Simulation summary

ordered SnS<sub>0.8</sub>Se<sub>1.2</sub> (space group P3m1, #156), neutral S-site vacancy (site 4 of 4), cell size N<sub>atoms</sub> = 45 by HSE06+D3 -> computed maximum bandgap in the neighbourhood of the Fermi energy 1.297 eV, computed energy of the lowest unoccupied state relative to the highest occupied state 1.297 eV [lab value: undoped SnS0.8Se1.2 (alloy, P-3m1): optical gap = 1.53 eV (300 K, piezoreflectance)]
cubic diamond (C) by r²SCAN -> computed maximum bandgap in the neighbourhood of the Fermi energy 4.361 eV, computed energy of the lowest unoccupied state relative to the highest occupied state 4.361 eV [lab value: band gap = 5.47 eV (diamond)]
ScBr<sub>3</sub>, substitutional Se impurity at the Br site in a sheet, Se doping level: 4.17% by sX-LDA (remark: doubtful) -> computed maximum bandgap in the neighbourhood of the Fermi energy 1.949 eV
ordered InP<sub>0.875</sub>Sb<sub>0.125</sub> (space group R3m, #160), neutral Sb antisite on the P site (site 6 of 7), cell size N<sub>atoms</sub> = 48 by CAM-B3LYP -> computed maximum bandgap in the neighbourhood of the Fermi energy 2.166 eV, computed energy of the lowest unoccupied state relative to the highest occupied state 2.166 eV
ordered Mg<sub>0.25</sub>Zn<sub>0.75</sub>O (space group Pmc2<sub>1</sub>, #26), substitutional N impurity at the O site (site 1 of 4), N doping level: 12.5% by r²SCAN+D3(BJ)-ATM (remark: doubtful) -> computed maximum bandgap in the neighbourhood of the Fermi energy 0.360 eV [lab value: Mg0.25Zn0.75O (alloy, wurtzite, P63mc): band gap = 3.8 eV (film, 300 K, optical absorption)]
CaSc<sub>4</sub>NiO<sub>8</sub> (space group R3m, #160), substitutional F impurity at the O site (next to 1 Ni and 3 Sc), 1-in-16 replacement by RS-DDH -> computed maximum bandgap in the neighbourhood of the Fermi energy 2.857 eV, computed energy of the lowest unoccupied state relative to the highest occupied state 2.857 eV, total spin magnetic moment of the cell 3 Bohr magnetons, maximum local spin moment 1.730 Bohr magnetons
TlCdF<sub>2</sub>Cl (space group P4mm, #99), neutral Cd-site vacancy, cell size N<sub>atoms</sub> = 30 by HSE06 -> computed maximum bandgap in the neighbourhood of the Fermi energy 2.620 eV, computed energy of the lowest unoccupied state relative to the highest occupied state 2.620 eV
inverse spinel Co<sub>2</sub>TiO<sub>4</sub> (space group Imma, #74), neutral Ti antisite on the Co site (6-fold site), cell size N<sub>atoms</sub> = 28 by HSE06 (remark: not the ground state) -> computed maximum bandgap in the neighbourhood of the Fermi energy 1.579 eV, computed energy of the lowest unoccupied state relative to the highest occupied state 0.941 eV, total spin magnetic moment of the cell 19 Bohr magnetons, maximum local spin moment 2.685 Bohr magnetons
anti-Ruddlesden-Popper Na<sub>4</sub>OI<sub>2</sub>, substitutional Te impurity at the I site, 1-in-10 replacement by PBEsol -> computed maximum bandgap in the neighbourhood of the Fermi energy 2.395 eV, computed energy of the lowest unoccupied state relative to the highest occupied state 0.000 eV
SrNbNO<sub>2</sub> (space group Ima2, #46) by AK13 -> computed maximum bandgap in the neighbourhood of the Fermi energy 1.982 eV, computed energy of the lowest unoccupied state relative to the highest occupied state 1.982 eV [lab value: SrNbNO2 (alloy, I4/mcm): band gap = 1.9 eV (optical absorption edge)]
Zr<sub>3</sub>GeO<sub>8</sub> (space group I-42m, #121) by TASK -> computed maximum bandgap in the neighbourhood of the Fermi energy 5.343 eV, computed energy of the lowest unoccupied state relative to the highest occupied state 5.343 eV
Al<sub>2</sub>O<sub>3</sub> (space group P2<sub>1</sub>/c, #14), substitutional P impurity at the O site (site 1 of 3), P doping level: 4.17% by HISS (remark: doubtful) -> computed maximum bandgap in the neighbourhood of the Fermi energy 2.042 eV [lab value: undoped Al2O3 (phase not stated): band gap = 9.0 eV]